DFT results

Task: estimate the GGA-PBEsol result for ordered In0.5Ga0.5Sb in Cc.
Answer: volume 31.6 Å³/atom

Q: What does r²SCAN give for AlB2-type NbB2 (-1% uniaxial strain along [0001])?
A: The volume is 9.2 Å³/atom.

Task: estimate the PET-MAD-S 1.6 (machine-learned potential) result for BePbCTe in I212121 (remark: without LO-TO splitting).
Answer: highest Γ-point phonon frequency 1053 1/cm

Task: estimate the GGA-PBE result for ZnCdSn2O6 in R3 (+2.4% uniaxial strain along [0001]).
Answer: strain energy per atom 2.464 meV atom⁻¹ and uniaxial stress (tension positive) 2.990 GPa

Task: estimate the GGA-PBEsol result for Hf4ZnSn in C2/m (-1.5% biaxial strain in the (001) plane).
Answer: volume 20.0 Å³/atom

Q: What does revPBE give for cubic HfO2 in Fm-3m?
A: The volume is 11.2 Å³/atom.
Experimentally, HfO2 (Fm-3m) has a volume of 11.15 Å³/atom (diffraction).

Task: estimate the r²SCAN result for HfNbO4 in R-3m.
Answer: DOS within ~0.2 eV of E_F 1.010 states/eV per atom

Q: What does DFT-LDA give for ZrTiS4 in P-3m1 (+2.4% biaxial strain in the (0001) plane, other dimensions held) (remark: without LO-TO splitting)?
A: The highest Γ-point phonon frequency is 356 1/cm.

Task: estimate the GGA-PBEsol result for InGa2Al3Sb6 in Cm.
Answer: average Sb-site bond length (4 nearest neighbors) 2.689 angstrom

Task: estimate the GGA-PBE result for Ca2MnSi3 in P6/mmm.
Answer: volume 26.2 Å³/atom

Q: What does GGA-PBEsol give for cubic perovskite SrSnO3?
A: The formation energy is -2.25 eV atom⁻¹.

Q: What does GGA-PBE give for antifluorite Li2Se (+1.5% biaxial strain in the (110) plane)?
A: The mass density is 2.783 g/cc, the avg. NN distance r_NN is 2.606 angstrom, the shortest Se nearest-neighbour distance is 2.606 angstrom, the longest Se–neighbour distance in the first coordination sphere is 2.635 angstrom and the relative change in the (110) interplanar spacing is -0.667 %.
As measured, unstrained Li2Se (Fm-3m) has a density of 2.91 g/cm³.

Task: estimate the GW (G0W0@PBEsol) result for TiSiC2 in P63mc (on the lattice of HfSiC2).
Answer: theoretical bandgap energy 1.70 eV

Q: What does MACE-MPA-0 (machine-learned potential) give for SrMnBi2 in P4/nmm?
A: The formation energy is -0.30 eV atom⁻¹.

Task: estimate the DFT-LDA result for Ti9Nb in P-6m2 (at 10 GPa).
Answer: volume 15.1 Å³/atom

Q: What does PBE0@PBE give for Ca2ZrGeO6 in Amm2?
A: The theoretical lowest direct band-gap energy E_dir is 5.743 eV.